According to r2SCAN+rVV10, triclinic C8H22MnSi2 [No. 2] has a magnetic moment of 0.00 μB/atom.
According to r2SCAN+U, monoclinic Bi2MgVO6 [No. 14] has a mean spins with what they induce (V) of 1 μB.
According to r2SCAN meta-GGA, tetragonal MgIn15Sn4 [No. 123] has a states at the Fermi level per eV per atom of its element (In 5s) of 0.13, a states at the Fermi level per eV per atom of its element (In 5p) of 0.29, a states at the Fermi level per eV per atom of its element (Sn 5s) of 0.083 and a states at the Fermi level per eV per atom of its element (Sn 5p) of 0.47.
At the r2SCAN meta-GGA level, tetragonal Ti3Cu4 [No. 139] shows a formation energy of -0.14 eV/atom. When it is measured, the formation enthalpy is -68 kJ/mol (calorimetry).